SnC (tin carbide) (space group P3m1), N atom occupying a C lattice site (site 1 of 5), 6.67% N doping
functional: HSE06+D3(BJ)
remark: doubtful
net magnetic moment of the simulation cell (spin only): 0.500 Bohr magnetons
largest local magnetic moment (spin contribution): 0.053 Bohr magnetons

In$_{3}$Al$_{5}$P$_{8}$ (space group Cm), Sb atom occupying a P lattice site (site 8 of 8), 1 out of 16
functional: DFT-r2SCAN
remark: doubtful: it includes the strain energy of another functional's geometry
substitution energy: 1.17 eV

wurtzite gallium arsenide
functional: rSCAN
remark: doubtful: it includes the strain energy of another functional's geometry
E$_{f}$: -0.45 eV per atom
lab value: GaAs (zincblende, F-43m): formation enthalpy = -74.1 kJ/mol, or -0.384 eV/atom (298.15 K)

CaMgGe (space group F$\bar{4}$3m)
functional: HSE06@PBE
calculated bandgap energy: 1.13 eV

Ba$_{2}$LaAg$_{3}$O$_{7}$ (space group Pmmm)
functional: DFT-PBE
DOS near E$_{F}$ (about ±0.4 eV): 0.227 states/eV per atom

LaLuO$_{3}$ (lanthanum lutetium oxide) (space group P3m1), (11$\bar{2}$0) face, t$_{film}$ = 3.8 Å
functional: MACE-MPA-0 (machine-learned potential)
surface energy σ: 1.00 J m-2

MnZn (space group Pm$\bar{3}$m), Ga atom occupying a Zn lattice site, 12.5% Ga doping
functional: DFT-PBEsol
cell parameter a: 2.933 Å
mean dopant-site bond length (CN = 8): 2.542 Å
ΔV$_{atom}$/V$_{atom}$: -0.324 %

trigonal tellurium
functional: DFT-r2SCAN
cell parameter a: 4.622 Å
c-axis length: 5.905 Å
density: 5.817 g cm⁻³
avg. NN distance r$_{NN}$: 2.827 Å
separation of the closest pair of atoms: 2.827 Å
lab value: a = 4.46, c = 5.93 Å (A8), density = 6.237 g/cm³ (293 K)

RhCuAl$_{4}$ (space group I422), neutral Cu vacancy, vs. pure elements, 24 atoms/cell
functional: PET-OMat-S (machine-learned potential)
ΔE$_{f}$: 0.93 eV

2H-AgGaO2 (space group P63/mmc)
functional: WC
calculated widest gap in the density of states around E$_{F}$: 0.519 eV
calculated gap between the highest occupied and lowest unoccupied levels: 0.519 eV
lab value: AgGaO2 (α, delafossite, R-3m): band gap = 2.38 eV

Si$_{2}$GeO$_{6}$ (space group C222)
functional: DFT-PBEsol
remark: doubtful: it includes the strain energy of another functional's geometry
ΔE$_{mix}$ vs. P6422 SiO$_{2}$ and P6422 GeO$_{2}$: 3.164 meV atom⁻¹

AlGaP$_{2}$ (space group P4/mmm), neutral Al-on-P antisite (next to 4 Al and 2 Ga), vs. pure elements, 32 atoms/cell
functional: DFT-PBE
remark: doubtful: it includes the strain energy of another functional's geometry
ΔE$_{f}$: 1.30 eV

Ge2C3 (space group R3m), sheet, 2 layers
functional: rev-vdW-DF2
remark: doubtful
cleaving energy: 0.53 J m-2

Cd$_{2}$SnSe$_{3}$ (space group P$\bar{3}$m1), neutral Cd vacancy, 24-atom host supercell
functional: DFT (LDA)
DOS near E$_{F}$ (about ±0.4 eV): 0.215 states/eV per atom

Ga$_{3}$Al$_{2}$As$_{2}$Sb$_{3}$ (space group R3m)
functional: PET-MAD-S 1.6 (machine-learned potential)
E$_{f}$: -0.35 eV per atom

zinc-blende GaP (space group F-43m), neutral H interstitial, 32-atom cell, Ga-rich
functional: MACE-MPA-0 (machine-learned potential)
ΔE$_{f}$: 1.24 eV

NbSSe, Br atom occupying a Se lattice site in a sheet, 8.33% Br doping
functional: DFT-PBE
remark: doubtful
workfunction: 5.90 eV

SnSiGe$_{2}$ (space group C2/m), (100) face, 6.8 Å film with H-terminated surfaces
functional: DFT-PBE
E$_{vac}$ − E$_{CBM}$: 4.24 eV

ZrPtGe2 (space group Pmn21), (010) surface, 18.6 Å film
functional: DFT-PBEsol
workfunction: 3.80 eV

CuPt-ordered Ga$_{2}$AsSb, (11$\bar{2}$0) face, t$_{film}$ = 8.3 Å
functional: DFT (LDA)
calculated bandgap energy: 0.68 eV
lab value: bulk GaAs0.5Sb0.5 (alloy, F-43m): band gap = 0.81 eV

W$_{2}$MoS$_{3}$Se$_{3}$ (space group Cm), two-dimensional (2D) nanosheet, 2 monolayers
functional: PBE+D3(BJ)
cleaving energy: 0.57 J m-2

VNi$_{2}$, (001)-oriented film, ~8 Å thick
functional: DFT-PBEsol
workfunction: 5.01 eV

Ni$_{2}$MnFe (space group P4/mmm), (110) face, t$_{film}$ = 7.4 Å
functional: DFT (LDA)
workfunction: 4.41 eV

Ge$_{3}$Si$_{7}$C$_{2}$ (space group Cm)
functional: PET-OMat-S (machine-learned potential)
V/N: 17.3 Å3/atom

Co$_{2}$NiSi$_{6}$ (space group Immm), (100) face, t$_{film}$ = 7.5 Å
functional: DFT-PBEsol
surface energy σ: 1.87 J m-2

Sn (tin) (space group P6/mmm)
functional: DFT-PBE
V/N: 28.2 Å3/atom
lab value: Sn (I41/amd): volume = 27.06 Å³/atom (298 K, diffraction)

MnSe (manganese selenide) (space group Fm$\bar{3}$m), (001) face, t$_{film}$ = 5.1 Å
functional: DFT-PBE
magnetic moment per atom: 2.16 Bohr magnetons per atom

ZrTa$_{5}$C$_{6}$ (space group P$\bar{3}$m1)
functional: DFT-PBEsol
DOS near E$_{F}$ (about ±0.4 eV): 0.295 states/eV per atom

CdZnIn$_{4}$O$_{8}$ (space group I$\bar{4}$m2), N atom occupying an O lattice site (next to 3 In and 1 Zn), 1 out of 16
functional: PBEsol+D3(BJ)
remark: doubtful: it includes the strain energy of another functional's geometry
substitution energy: 4.66 eV

CoF3 (space group R-3c)
functional: PET-OMat-S (machine-learned potential)
remark: not the ground state
V/N: 12.5 Å3/atom
lab value: volume = 12.09 Å³/atom (diffraction)

LaRhSi$_{3}$ (space group I4mm), (100) face, t$_{film}$ = 8.5 Å
functional: DFT-PBEsol
avg. NN distance r$_{NN}$: 2.508 Å
film thickness (nucleus to nucleus): 6.368 Å
separation of the closest pair of atoms: 2.289 Å

InAl$_{4}$ (space group I4/mmm), (110) face, t$_{film}$ = 8.5 Å
functional: DFT-PBEsol
workfunction: 4.18 eV